How well do first-principles methods describe Mg2PtSi (P63/mmc)?

Lattice constant c. Measurements give 8.542 Å (ordered Na3As type). Calculations give 8.473 Å with GGA-PBEsol, 8.517 Å with r²SCAN and 8.397 Å with DFT-LDA.

Lattice constant a. Measurements give 4.254 Å (diffraction). Calculations give 4.275 Å with r²SCAN, 4.272 Å with GGA-PBEsol and 4.245 Å with DFT-LDA.

Volume. In the lab it is 16.73 Å³/atom (diffraction). Calculations give 16.38 Å³/atom with DFT-LDA, 15.93 Å³/atom with HSE06+D3, 16.74 Å³/atom with GGA-PBEsol, 16.8 Å³/atom with HSE, 16.85 Å³/atom with r²SCAN-L, 16.67 Å³/atom with HISS, 17.22 Å³/atom with GGA-PBE, 16.64 Å³/atom with r²SCAN+D3(BJ)-ATM, 16.85 Å³/atom with r²SCAN, 16.68 Å³/atom with r²SCAN+rVV10, 16.72 Å³/atom with PET-OMAD-S (machine-learned potential), 17.18 Å³/atom with PET-OMat-S (machine-learned potential) and 17.28 Å³/atom with SevenNet-0 (machine-learned potential).